Calculated properties

Zn7S6Se (Imm2, orthorhombic), -0.5% (001) biaxial strain / Stillinger-Weber (force field) / V/N: 20.2 A^3/atom
IrPtGe2 (Pmn21, orthorhombic), -1.6% (001) biaxial strain / GGA-PBEsol / V/N: 15.5 A^3/atom
NiCu2Al (F-43m, cubic), under 1.5 GPa pressure / WC / V/N: 11.6 A^3/atom
AlN (F-43m) / SCAN / V/N: 10.4 A^3/atom [experiment: AlN (P63mc): volume 10.43 Å³/atom (diffraction)]
VNbC2 (P-6m2), at 10 GPa / PET-OMat-S (machine-learned potential) / V/N: 10.1 A^3/atom
Ag3Sn (Fm-3m) / GGA-PBE / V/N: 19.6 A^3/atom [experiment: Ag3Sn (Pmmn): volume 18.49 Å³/atom (diffraction)]
Ba4Ti3O10 (Cmce, orthorhombic), +2.4% [010] uniaxial strain / GGA-PBEsol / V/N: 13.8 A^3/atom
Ba2OI2 (Cmmm, orthorhombic) / MACE-MPA-0+D3(BJ) (machine-learned potential) / V/N: 34.5 A^3/atom
AgCuSn2 (P-6m2, hexagonal) / GGA-PBE / V/N: 21.5 A^3/atom
KAlZr2O6 (P4/mmm, tetragonal) / GGA-PBEsol / V/N: 13.4 A^3/atom
In2GaAsSb2 (Pmn21), +1.2% uniaxial strain along [100] / DFT-LDA / V/N: 29.8 A^3/atom
ordered LiTa0.5Nb0.5O3 (R3, rhombohedral), -1.6% [0001] uniaxial strain / PET-OMat-S+D3(BJ) (machine-learned potential) / V/N: 10.6 A^3/atom
Sn7Si5 (P3m1, trigonal), -1.2% [11-20] uniaxial strain / GFN1-xTB (tight binding) / V/N: 28.0 A^3/atom
tantalum(III) nitride (P63mc, hexagonal) / GGA-PBE / V/N: 13.2 A^3/atom [experiment: TaN (P6/mmm): volume 11.31 Å³/atom (diffraction)]
LiOsCa2O6 (Fm-3m, cubic), under 6 GPa pressure / GGA-PBE / V/N: 10.9 A^3/atom
cubic perovskite strontium titanium trioxide / GGA-PBEsol / V/N: 11.8 A^3/atom [experiment: volume 11.91 Å³/atom (diffraction)]